{"formula": "low quartz (silica)", "case": "+2.25% isotropic strain within the (0001) plane", "xc": "PET-OMAD-S (machine-learned potential)", "V/N [Å3/atom]": 13.4, "observed": "unstrained SiO2 (P3221): volume 12.56 Å³/atom (298 K, diffraction)"}
{"formula": "barium disilicide", "sg": "P6/mmm", "xc": "PW91", "V/N [Å3/atom]": 25.5, "observed": "volume 26.87 Å³/atom (diffraction)"}